Computed values

cubic perovskite strontium hafnium oxide was studied in GW (G0W0 from PBE), where its calculated VBM–CBM gap equals 5.6 eV. Experiment gives it a band gap of 6.1 eV (cubic perovskite).
Within TPSS, WMoP3Bi (space group Cm) is found to have a calculated VBM–CBM gap of 0.0 eV.
LaIrGe3 (space group I4mm) (+1% biaxial strain in the (001) plane) was studied in r2SCAN, where its calculated VBM–CBM gap equals 0.0 eV. In experiments on unstrained LaIrGe3 (I4mm), the band gap is 0 eV (a metal, no gap).
Within WC, CdZnSSe (space group Pmm2) (+0.8% uniaxial strain along [001]) is found to have a calculated VBM–CBM gap of 0.7 eV. In the lab, Cd0.5Zn0.5S0.5Se0.5 (wurtzite, P63mc) shows a band gap of 2.45 eV (film, 300 K, optical transmission).
Within PBEsol, ordered In0.75Ga0.25N (space group P-43m) (+1.5% biaxial strain in the (001) plane) is found to have a calculated VBM–CBM gap of 0.0 eV.
Within GW (G0W0 from PBE), t-zirconium oxide (+3% uniaxial strain along [001], other dimensions held) is found to have a calculated VBM–CBM gap of 5.7 eV. When unstrained ZrO2 (tetragonal, P42/nmc) is measured, the band gap is 5.8 eV.
Ge2SiN4 (space group I-42d) (-1.5% uniaxial strain along [100]) was studied in revTPSS, where its calculated VBM–CBM gap equals 2.5 eV.
ordered In0.25Al0.75Sb (space group Amm2) (+1% uniaxial strain along [001]) was studied in PBE, where its calculated VBM–CBM gap equals 0.6 eV.
NaLaZr2O6 (space group Imm2) (+2% uniaxial strain along [010], other dimensions held) was studied in HSE06@PBE, where its calculated VBM–CBM gap equals 5.7 eV.
Within HSE06@PBE, ordered ZnS0.5Se0.5 (space group Ima2) is found to have a calculated VBM–CBM gap of 2.5 eV.
Within HSEsol, ordered Sn0.5Si0.125Ge0.375 (space group P3m1) (+3% biaxial strain in the (0001) plane, other dimensions held) is found to have a calculated VBM–CBM gap of 0.0 eV.
Within r2SCAN, KScSn2O6 (potassium scandium tin oxide) (space group Amm2) (at 10 GPa) is found to have a calculated VBM–CBM gap of 2.8 eV.
hexagonal GST147 (space group P-3m1) was studied in HSE06 (remark: doubtful: the step to a band edge, which was taken from another method's bands, may not hold here), where its calculated VBM–CBM gap equals 0.4 eV. In the lab, GeSb4Te7 (amorphous) shows an optical gap of 0.5 eV (film, optical transmission).
SnZnTe2 (space group R3m) was studied in optB86b-vdW, where its calculated VBM–CBM gap equals 0.3 eV.
Within HSE06@PBE, a two-dimensional (2D) nanosheet of WMoSe3Te (+0.75% uniaxial strain along a shortest lattice vector) is found to have a calculated VBM–CBM gap of 1.9 eV.
Within LDA, B3N2P (space group Imm2) (-0.8% uniaxial strain along [100]) is found to have a calculated VBM–CBM gap of 0.4 eV.
ordered Cd0.5Zn0.5Se (space group P-4m2) was studied in HSE06@PBE, where its calculated VBM–CBM gap equals 1.6 eV. In experiments on Cd0.5Zn0.5Se (alloy, F-43m), the band gap is 2.1 eV (experimental value quoted from Adachi's 2009 compilation).
Within HSEsol, Mg2SnSiO6 (space group R3) (+3.6% uniaxial strain along [0001], other dimensions held) is found to have a calculated VBM–CBM gap of 4.9 eV.
AlB2-type hafnium diboride (+1.6% uniaxial strain along [0001], other dimensions held) was studied in LDA (VWN), where its calculated VBM–CBM gap equals 0.0 eV. Measurements on unstrained HfB2 (P6/mmm) find a band gap of 0 eV (a metal, no gap).
Within GW (G0W0 from PBE), Sr2PdO3 (strontium palladium oxide) (space group Immm) (+2% uniaxial strain along [001]) is found to have a calculated VBM–CBM gap of 1.6 eV.
intermetallic Ta2WMo2 (space group C2/m) (+1.5% biaxial strain in the (001) plane) was studied in LDA, where its calculated VBM–CBM gap equals 0.0 eV.
Within PBEsol, Pb2SnHfO6 (lead tin hafnium oxide) (space group P4mm) is found to have a calculated VBM–CBM gap of 2.4 eV.
γ-titanium monohydride (space group P4_2/mmc) (at 5 GPa) was studied in RPBE, where its calculated VBM–CBM gap equals 0.0 eV.
Within PBE+D3, K6Si2O7 (space group P2_1/c) (at 8 GPa) is found to have a calculated VBM–CBM gap of 4.5 eV.